Calculations on Mo3Al (space group Fm-3m) with PET-OMat-S (machine-learned potential) yield a wavenumber of the lowest-lying optical phonon at the Brillouin zone centre (negative if imaginary) of 161.8 cm^-1.
Calculations on K2CuCoH6 (space group P-3m1) with PBEsol (remark: without LO-TO splitting) yield an ω_max(Γ) of 1716 cm^-1.
With HSE06, we obtain for InFeHf2 (space group P4/mmm) (remark: doubtful) an average Fermi velocity of 3.849 10⁵ m/s.
With r²SCAN, we obtain for In2AuNi2 (space group P3m1) (at 4 GPa) a volume of 16.4 Å³/atom.
Calculations on Ge6Se5Te (space group C2/m) (at 1 GPa) with WC yield a volume of 22.8 Å³/atom.
With rev-vdW-DF2, we obtain for InSbSe2Te (space group P3m1) a volume of 28.3 Å³/atom.
Calculations on PdPt7 (space group Fm-3m) (+2.25% biaxial strain in the (001) plane) with r²SCAN yield a calculated density of 19.80 g/cc, a mean nearest-neighbour (NN) spacing of 2.771 Å, a shortest Pt–neighbor distance in the first coordination shell of 2.771 Å, a longest Pt bond length in the first coordination shell of 2.847 Å and a strain perpendicular to the (001) plane of -3.298 %.
With PBEsol, we obtain for Na2SiN2 (space group C2/m) a wavenumber of the lowest-lying optical phonon at the Brillouin zone centre (negative if imaginary) of 108.2 cm^-1.
With r²SCAN, we obtain for VZnAgO4 (space group I-4) a computed Eg (direct) of 2.504 eV.
Calculations on RhGe (space group Pnma) with r2SCAN+rVV10 yield a volume of 15.0 Å³/atom. In the lab, it shows a volume of 15.01 Å³/atom (diffraction).
With r²SCAN, we obtain for PtTi5 (space group C2/m) a wavenumber of the lowest-lying optical phonon at the Brillouin zone centre (negative if imaginary) of 63.16 cm^-1.
Calculations on SnIn4Au3 (space group P4mm) with r²SCAN yield an E_f of -0.06 eV/atom.